Simulation summary

PBE gives an ultrathin sheet of Mn2 P2 S1 Se5 (remark: not the ground state) a work function of 4.66 eV.
LDA gives a neutral Si vacancy defect (site 5 of 9) in monoclinic ordered Ge₀.₁Si₀.₉ (Cm) (Si-rich environment, 30 atoms per supercell) (remark: doubtful: it includes the strain energy of another functional's geometry) a formation energy of 3.73 eV.
PBEsol predicts that a substitutional Al impurity at the Zn site in tetragonal Cu2 Ge1 Se4 Zn1 (I-4) (1 of 4 replaced) has a substitution energy of 0.02 eV.
r²SCAN gives tetragonal Co1 Si3 Th1 (100) (I4mm) (film thickness 8.3 Å) a surface energy σ of 1.39 J m⁻².
RPBE gives pyrite-type PtBi₂ (Pa-3) a near-Fermi-level density of states (DOS, window half-width ≈ 0.4 eV) of 0.356 states/eV per atom.
revPBE gives hexagonal In (0001) (P6₃/mmc) (film thickness 8.3 Å) a near-Fermi-level density of states (DOS, window half-width ≈ 0.2 eV) of 0.565 states/eV per atom.
PET-OMat-S (machine-learned potential) gives neutral antisite Ga on the Sc sublattice in rhombohedral Ga3 O6 Sc1 (R3) (40-atom supercell, referenced to the pure elements) a formation energy of 4.17 eV.
RPBE predicts that a substitutional Pb impurity at the Ag site (site 3 of 3) in trigonal Ag1 Al3 Cu1 (P3m1) (1 of 9 replaced) has a near-Fermi-level density of states (DOS, window half-width ≈ 0.4 eV) of 0.275 states/eV per atom.
PBE gives rhombohedral Ni1 Sb2 Sn1 (11-20) (R3m) (film thickness 6.3 Å) a calculated bandgap of 0.00 eV.
HSE03 predicts that an ultrathin sheet of rhombohedral Sb2 Se2 Te1 (R-3m) (2-layer slab) has an ionization potential of 5.28 eV.
HSE06 gives a sheet of PdPtTe4O10 (P-1) (1 layer) a calculated bandgap of 1.58 eV.
CHGNet 0.3.0 (machine-learned potential) predicts that the (110) surface of MgGeP2 (I-42d) (6.2 Å film) has a surface energy σ of 0.54 J m⁻².
PET-OMat-S (machine-learned potential) predicts that a neutral Se vacancy (site 2 of 3) in a sheet of Sb4SSe5 (20-atom cell, from the pure elements) has a formation energy of 1.43 eV.
PBEsol predicts that layered hexagonal AlN (11-20) (P6₃/mmc) (film thickness 9.9 Å) has a mean nearest-neighbour (NN) spacing of 1.890 Å, a vertical distance between the film's topmost and bottommost nuclei of 8.334 Å and a shortest interatomic distance of 1.872 Å.
vdW-DF-cx gives 9R Li a calculated bandgap of 0.00 eV. Experimentally, Li (R-3m) has a band gap of 0 eV (a metal, no gap).
PW91 gives TaNbN (P3m1) a near-Fermi-level density of states (DOS, window half-width ≈ 0.2 eV) of 0.379 states/eV per atom and a mean Fermi speed of 6.395 10⁵ m/s.
PBE gives trigonal Mg1 S1 Se1 Zn1 (11-20) (P3m1) (film thickness 12.1 Å) a surface energy σ of 0.29 J m⁻².
GLLB-SC gives monoclinic ordered W₀.₅Mo₀.₅Te₂ (Cm) (remark: doubtful) an effective mass of electrons of 0.52 m0.
RPBE gives a neutral O vacancy (site 1 of 2) in NaO (P-62m) (36-atom cell, Na-rich) (remark: doubtful: it includes the strain energy of another functional's geometry) a formation energy of -0.99 eV.
r²SCAN+D3(BJ) predicts that a substitutional Zn impurity at the In site (next to 1 In and 3 S) in hexagonal ordered InSe₀.₅S₀.₅ (P-6m2) (dopant: Zn, 6.25%) (remark: doubtful: the moment doesn't fit the electron count, so bands are partly filled on this k-mesh) has a calculated widest band gap in the vicinity of the Fermi level of 0.772 eV and a calculated energy of the lowest unoccupied state relative to the highest occupied state of 0.000 eV.
PET-MAD-S 1.6 (machine-learned potential) predicts that tetragonal Ca1 F4 Mg1 (P4/mmm) has an alloy formation enthalpy from the Fm-3m parent compounds CaF₂ and MgF₂ of 44.73 meV per atom.
PBE predicts that rhombohedral C1 Sc2 Se1 (11-20) (R3m) (film thickness 7.6 Å) has an electron affinity of 2.91 eV.
SCC-DFTB (tight binding) gives the (10-11) surface of Ag (R-3m) (12.3 Å film) a surface energy σ of 1.11 J m⁻². As measured, Ag (Fm-3m) has a mean surface energy of 1.14 J/m² (crystal-vapour).
rev-vdW-DF2 predicts that the (001) surface of FeB-type TiSi (Pnma) (10.0 Å film) has a near-Fermi-level density of states (DOS, window half-width ≈ 0.2 eV) of 0.860 states/eV per atom.
PBE+D3(BJ) predicts that monoclinic S7 Sb8 Se4 Te1 (Pm) has an average distance d_avg from Se to the 2 nearest atoms of 2.741 Å and an average distance d_avg from Te to the 2 nearest atoms of 2.918 Å.
LAK gives a neutral H interstitial in rhombohedral Ni1 O1 (R-3m) (28 atoms per supercell) a cell spin magnetic moment of 0.998 μ_B and a maximum spin magnetic moment on a single atom of 1.585 μ_B.
HSE06@PBE predicts that Si3GeSn2 (Imm2) has a calculated minimum direct energy gap of 0.750 eV.
r²SCAN gives cubic Be1 Ni1 (110) (Pm-3m) (film thickness 3.7 Å) a work function of 5.02 eV.
PBE gives orthorhombic ordered Hf₀.₅Zr₀.₅O₂ (100) (Pmmn) (film thickness 5.4 Å) a surface energy σ of 1.65 J m⁻².
MACE-MPA-0 (machine-learned potential) gives BaCP2 (R-3m) an average volume per atom of 33.3 A^3/atom.
PBE+U gives an ultrathin sheet of orthorhombic Cl4 Cr3 In1 O4 (Fmm2) (2-layer slab) a maximum spin magnetic moment on a single atom of 2.958 μ_B.
rVV10 gives a neutral Ti vacancy defect in tetragonal Ba1 O6 Pb1 Ti2 (P4mm) (30 atoms per supercell) a calculated widest band gap in the vicinity of the Fermi level of 0.858 eV and a calculated energy of the lowest unoccupied state relative to the highest occupied state of 0.559 eV.